DFT results

With DFT (PBEsol), we obtain for Ag2Zn3Al3 in R32, #155 (remark: without LO-TO splitting) a highest Γ-point phonon frequency of 368 cm^-1.
Calculations on Na2InYIBr5 in P1, #1 with DFT (PBEsol) (remark: without LO-TO splitting) yield a highest Γ-point phonon frequency of 184 cm^-1.
Calculations on Pt2CoAl3 in P4/mmm, #123 with PET-OMat-S (machine-learned potential) (remark: without LO-TO splitting) yield a highest Γ-point phonon frequency of 344 cm^-1.
With DFT (PBEsol), we obtain for LaZn3Ge in I4mm, #107 (remark: without LO-TO splitting) a highest Γ-point phonon frequency of 226 cm^-1.
With SevenNet-l3i5 (machine-learned potential), we obtain for TlAlPAs in R3m, #160 (on the lattice of InAlPAs) (remark: without LO-TO splitting) a highest Γ-point phonon frequency of 440 cm^-1.
With MACE-MPA-0 (machine-learned potential), we obtain for PbMnF6 in R-3, #148 (remark: without LO-TO splitting) a highest Γ-point phonon frequency of 531 cm^-1.
Calculations on Mg6SSe2Te3 in Pm, #6 (+1.2% biaxial strain in the (100) plane) with DFT (r2SCAN) (remark: without LO-TO splitting) yield a highest Γ-point phonon frequency of 324 cm^-1.
With DFT (PBEsol), we obtain for CsCl-type PdIn (+1.6% uniaxial strain along [110], other dimensions held) (remark: without LO-TO splitting) a highest Γ-point phonon frequency of 146 cm^-1.
With DFT (PBEsol), we obtain for MgSiO3 in C2/m, #12 (+0.8% biaxial strain in the (001) plane) (remark: without LO-TO splitting) a highest Γ-point phonon frequency of 1021 cm^-1. When unstrained MgSiO3 (R-3) is measured, the highest zone-centre phonon is 802 cm⁻¹ (powder, 293 K, Raman spectroscopy).
With DFT (PBEsol), we obtain for ZnLa2 in Cmcm, #63 (on the lattice of MgLa2) (remark: without LO-TO splitting) a highest Γ-point phonon frequency of 116 cm^-1.
With hybrid DFT (HSE06), we obtain for In2Se in P-3m1 (on the lattice of In2Te) (remark: without LO-TO splitting) a highest Γ-point phonon frequency of 93 cm^-1.
Calculations on ordered In0.5Al0.5S in Pnma, #62 with PET-OMat-S (machine-learned potential) (remark: without LO-TO splitting) yield a highest Γ-point phonon frequency of 554 cm^-1.